DFT results

[PET-OMAD-S (machine-learned potential)] tetragonal Y2NbVO8 in #119, +0.5% biaxial strain parallel to (110): volume = 14 A^3/atom
[optPBE-vdW] Ni5SnSb in P4/mmm: volume = 15 A^3/atom
[r2SCAN+SOC] orthorhombic Ta2TiMoSi4 in #25, uniaxial strain ε = +1% along [010]: volume = 15 A^3/atom
[HSE06] Sm2Ir3PdSi4 in P-4m2: volume = 17 A^3/atom
[rVV10] C3H5N9 in P-1, -3% biaxial strain in the (001) plane: volume = 9 A^3/atom [experiment: unstrained C3H5N9 (P-1): volume 9.92 Å³/atom (150 K, diffraction)]
[HSE06] rhombohedral LuNi2TaO6 in #146: volume = 11 A^3/atom
[rev-vdW-DF2] trigonal InGa3Tl4Se8 in #156, -0.5% biaxial strain parallel to (0001): volume = 28 A^3/atom
[vdW-DF2] tetragonal CoSi4O10 in #130: volume = 13 A^3/atom
[MACE-MPA-0 (machine-learned potential)] orthorhombic RhCo2Ni in #25: volume = 12 A^3/atom
[PBEsol] rhombohedral ordered SnS0.2Te0.8 in #166, at p = 2 GPa: volume = 28 A^3/atom
[optPBE-vdW] Ba3FeSn2O9 in P-3m1: volume = 14 A^3/atom
[r2SCAN+D3(BJ)] trigonal Al6Se5S in #156, at p = 2 GPa: volume = 23 A^3/atom
[r2SCAN+D3(BJ)] orthorhombic Ta3ReS6Se2 in #44, -3% biaxial strain parallel to (010): volume = 19 A^3/atom
[r2SCAN] trigonal Hf3ZrIn2C2 in #164, P-3m1-type order, 17% pairs of dissimilar atoms: volume = 18 A^3/atom
[r2SCAN] cubic Cs2RbAsF6 in #225: volume = 21 A^3/atom
[MS1] CsIBr6 in R-3: volume = 40 A^3/atom
[PBEsol] rhombohedral WCu2Co in #166: volume = 13 A^3/atom
[HSE06] ZrPtPb in F-43m: volume = 22 A^3/atom
[HSE06] SrAg2SnS3Se in P1, +0.75% uniaxial strain along [010]: volume = 25 A^3/atom
[PBEsol] rhombohedral Rh2Pd3 in #166, uniaxial strain ε = +1.6% along [1-100]: volume = 14 A^3/atom
[PET-OMat-S (machine-learned potential)] hexagonal CaNi3Si2 in #191, +2% biaxial strain parallel to (10-10): volume = 14 A^3/atom
[PBEsol] FeRuZn6 in Cmcm: volume = 13 A^3/atom
[PBEsol] Ir12Co2Ni in I4/m: volume = 13 A^3/atom
[PET-OMat-S (machine-learned potential)] Nb2TiN3 in Immm, +3% biaxial strain in the (100) plane: volume = 11 A^3/atom